Task: estimate the PBEsol result for monoclinic AuCsSe3 (C2/c, No. 15) (+1.2% shear deformation between [001] and [010]) (remark: doubtful).
Answer: static k value 12.1

Task: estimate the PBEsol result for orthorhombic YNaSeTe (I212121, No. 24) (+1.6% (001) biaxial strain, out-of-plane dimension fixed) (remark: doubtful: it relaxed to a cell whose proportions differ from the given one's by over 8%).
Answer: static k value 13.9

Task: estimate the PBEsol result for Sr2OIBr (Ima2) (+1.5% biaxial strain in the (100) plane, other dimensions held).
Answer: static k value 12.4

Q: What does PBEsol give for triclinic ZrAg2Cs2S3Se (P1, No. 1)?
A: The static k value is 9.3.

Task: estimate the PBEsol result for monoclinic LuSr2SbO6 (C2/m, No. 12) (fixed Sr2LuBiO6 cell).
Answer: static k value 27.9
When unstrained LuSr2SbO6 (cubic) is measured, the static permittivity is 11.3 (at 1 MHz).

Q: What does PBEsol give for K3HCl2 (P-3m1) (+1.5% uniaxial strain along [11-20], other dimensions held)?
A: The static k value is 6.6.

Task: estimate the PBEsol result for orthorhombic ZnGeN2 (Pna21, No. 33) (under biaxial strain of +1.5% in the (001) plane).
Answer: static k value 11.1

Task: estimate the PBEsol result for cubic ordered BaZr0.5Ti0.5O3 (Fm-3m, No. 225) (uniaxial strain ∥ [111]: +0.75%).
Answer: static k value 128.0

Task: estimate the r²SCAN result for triclinic ordered Mg0.5Cd0.5GeP1.5As0.5 (P1, No. 1) (uniaxial strain ∥ [010]: +1.5%).
Answer: static k value 12.4

Q: What does r²SCAN give for orthorhombic Sr2OI2 (Ibam, No. 72) (+2% (100) biaxial strain, out-of-plane dimension fixed)?
A: The static k value is 12.0.

Q: What does r2SCAN+D3(BJ)-ATM give for YScCu2O2Se2 (P4mm)?
A: The static k value is 25.5.

Q: What does PBEsol give for Mg2ZnCdSe4 (Cm)?
A: The static k value is 8.8.

Q: What does r²SCAN give for orthorhombic AgCs2As (Cmcm, No. 63) (+4.5% (001) biaxial strain, out-of-plane dimension fixed) (remark: doubtful)?
A: The static k value is 13.4.

Q: What does PBEsol give for BaScSe2F (P4/mmm) (remark: doubtful)?
A: The static k value is 24.4.

Task: estimate the r²SCAN result for RbAg3Te2 (P-3m1) (+1.6% biaxial strain in the (0001) plane).
Answer: static k value 7.0

Task: estimate the PBEsol result for monoclinic BiLaRb2Te4 (P2/m, No. 10).
Answer: static k value 20.6

Task: estimate the PBEsol result for cubic perovskite MgCsCl3 (external pressure of 2 GPa).
Answer: static k value 7.4

Q: What does r2SCAN+D3(BJ)-ATM give for trigonal LiCsGeF6 (P312, No. 149)?
A: The static k value is 5.2.

Q: What does PBEsol give for Pb2ZnSSe2 (Imm2) (remark: doubtful)?
A: The static k value is 30.2.

Task: estimate the PBEsol result for rhombohedral PbZrCaSrO6 (R3, No. 146) (uniaxial strain ∥ [1-100]: +0.8%).
Answer: static k value 22.3

Q: What does r2SCAN+D4 give for NaMg2AlS4 (I-42m)?
A: The static k value is 6.3.

Task: estimate the PBEsol result for rhombohedral Au3K3P2 (R-3m, No. 166) (remark: doubtful).
Answer: static k value 15.9

Task: estimate the PBEsol result for rhombohedral Bi2ScNaO6 (R3, No. 146) (+3% (0001) biaxial strain, out-of-plane dimension fixed) (remark: doubtful).
Answer: static k value 29.1

Task: estimate the r²SCAN result for rhombohedral CdBe3SeTe3 (R3m, No. 160).
Answer: static k value 9.6

Task: estimate the PBEsol result for rhombohedral ordered Ba0.5Sr0.5S0.5Te0.5 (R3m, No. 160).
Answer: static k value 13.1

Task: estimate the PBEsol result for monoclinic ordered CsK0.5Rb0.5PtC2 (Cm, No. 8) (remark: doubtful).
Answer: static k value 13.6

Task: estimate the PBEsol result for tetragonal ordered Cs0.5K1.5Te (P-4m2, No. 115).
Answer: static k value 6.5

Q: What does r²SCAN give for perovskite YLaO3 (under biaxial strain of -1.2% in the (001) plane)?
A: The static k value is 45.0.
Experiment gives YLaO3 (Pnma) a static permittivity of 29 (film, La2O3 and Y2O3 combined 1:1).

Task: estimate the PBEsol result for LiAgAl2Se4 (I-42m) (+1.8% shear strain between [110] and [001]).
Answer: static k value 8.4

Task: estimate the PBEsol result for cubic TaGaBa2O6 (Fm-3m, No. 225).
Answer: static k value 27.4

Task: estimate the r²SCAN result for orthorhombic In2SrO4 (Pnma, No. 62) (-3% (010) biaxial strain, out-of-plane dimension fixed).
Answer: static k value 11.6
In the lab, unstrained In2SrO4 (Pnma) shows a static permittivity of 11.2 (polycrystal, infrared reflectivity).

Task: estimate the r²SCAN result for ZnGa2SiN4 (I-42m).
Answer: static k value 9.6